Simulation summary

* Ta2HfSi3C6 (No. 156): HSE12s DOS near EF (about ±0.4 eV) 0.260 states/eV per atom
* hafnium dioxide (No. 205): MACE-MPA-0 (machine-learned potential) formation energy per atom -3.61 eV per atom; vs lab value: HfO2 (phase not stated): formation enthalpy = -1118 kJ/mol, or -3.862 eV/atom (298 K)
* GaAlB2N4 (R3m), at 3 GPa: DFT-r2SCAN calculated direct band gap 4.125 eV
* BiSb3In4O12 (No. 6): r2SCAN+D4 mean high-frequency relative permittivity 5.475, orientationally averaged refractive index in the long-wavelength limit 2.340
* InGaPBi (No. 17): DFT (LDA) formation energy per atom -0.04 eV per atom
* La2Zn2I (No. 187): MACE-MPA-0 (machine-learned potential) elastic tensor component C44 23.78 GPa, Hill-averaged Poisson ratio 0.282, polycrystalline longitudinal elastic wave velocity vl 3.370 km/s, polycrystalline transverse sound velocity 1.856 km/s, Debye temperature from elastic constants 200.3 K
* GeSbSe3 (R-3): SevenNet-0+D3(BJ) (machine-learned potential) elastic tensor component C44 8.84 GPa, Hill-averaged Poisson ratio 0.306
* MgZrIrNi (F-43m): DFT (LDA) (remark: without LO-TO splitting) highest optical phonon frequency at Γ 322 cm⁻¹
* TiZrGe (No. 139): DFT-r2SCAN c-axis resistivity scaling figure of merit (ρ0λ) 20.16 10⁻¹⁶ Ω m²
* yttrium hypocarbide (No. 63): PET-OMAD-S (machine-learned potential) formation energy per atom -0.27 eV per atom
* Li2SrGeSe2S2 (No. 42): r2SCAN+SOC calculated direct band gap 2.134 eV
* cadmium indium telluride (No. 87): DFT (LDA) lowest zone-centre optic mode frequency (negative when imaginary) 40.26 cm⁻¹
* cuprous nitride (No. 221): PBEsol+D3(BJ) average volume per atom 13.0 Å³/atom; vs lab value: volume = 13.87 Å³/atom (diffraction)
* HfC2 (P6/mmm), on the lattice of HfB2: rev-vdW-DF2 DOS near EF (about ±0.2 eV) 0.307 states/eV per atom, average vF 8.247 10⁵ m/s
* Ga4AlAsSb4 (R3m): DFT-r2SCAN DOS near EF (about ±0.2 eV) 0.027 states/eV per atom
* Sc2Ir3Ga (No. 166), fixed Y2Ir3Ga cell: DFT-r2SCAN DOS near EF (about ±0.2 eV) 0.668 states/eV per atom, orientationally averaged unscreened plasma frequency 3.827 eV, in-plane Drude plasma frequency 2.949 eV, ħω_p,c 5.153 eV, ρ0λ averaged over transport directions 14.07 10⁻¹⁶ Ω m², in-plane ρλ product 20.07 10⁻¹⁶ Ω m²
* Hf2WN3 (No. 139): DFT-PBEsol bulk elastic modulus 299 GPa
* VB3 (R-3m): optB88-vdW DOS near EF (about ±0.2 eV) 0.400 states/eV per atom
* TaNiSi (No. 216), +2% (001) biaxial strain: DFT-r2SCAN resistivity ρ at 300 K 69.9 micro-ohm cm
* Y2CN2O2 (No. 164), sheared by +6.75% between the [11-20] and [1-100] axes: DFT (LDA) calculated band gap 3.72 eV
* K2YBiS4 (No. 10), +2.25% strain along [100], no Poisson relaxation: DFT-HSE06 mean NN distance 2.901 Å, shortest Y nearest-neighbour distance 2.780 Å, longest Y bond length in the first coordination shell 2.795 Å
* K2PtP2 (Cmcm): r2SCAN+SOC average volume per atom 26.4 Å³/atom
* ZnTl2SiSe4 (No. 121): DD-RSH-CAM+SOC calculated band gap 1.02 eV
* Mg2Ru3In (No. 65): DFT-r2SCAN formation energy per atom 0.17 eV per atom
* In2AlGaS4 (No. 8), +0.5% (010) biaxial strain: r2SCAN+SOC energy relative to the unstrained structure 0.285 meV atom⁻¹, average of the two in-plane principal stresses (tension taken as positive) 0.378 GPa
* anatase TiO2 (I41/amd), +0.8% biaxial strain in the (001) plane: PET-OMat-S (machine-learned potential) energy relative to the unstrained structure 1.364 meV atom⁻¹, average of the two in-plane principal stresses (tension taken as positive) 2.325 GPa
* Ga3PO7 (No. 160): HSE06+BSE BSE refractive index at 589 nm 1.831
* coesite (SiO2) (C2/c), -1% biaxial strain in the (010) plane: DFT-PBEsol static dielectric constant κ 5.4; vs lab value: unstrained SiO2 (amorphous, fused quartz): static permittivity = 3.9 (at 1 MHz)
* diiron arsenide (No. 129): r2SCAN+SOC DOS near EF (about ±0.4 eV) 0.581 states/eV per atom, maximum local spin moment 2.923 μB, maximum absolute site-resolved orbital moment m_orb 0.059 μB; vs lab value: ordered moment = 1.28 μB (Cu2Sb type, for Fe, M(I) site)
* CuPd2Sn (No. 225): DFT-PBEsol average volume per atom 15.1 Å³/atom
* alpha-Sr2VO4 (No. 139), +1.6% (100) biaxial strain: DFT-r2SCAN net spin moment 0.14 μB per atom
* SrFe2Sb2 (No. 164): HSE12s (remark: doubtful: it relaxed to a cell whose proportions differ from the given one's by over 8%; without LO-TO splitting) highest optical phonon frequency at Γ 217 cm⁻¹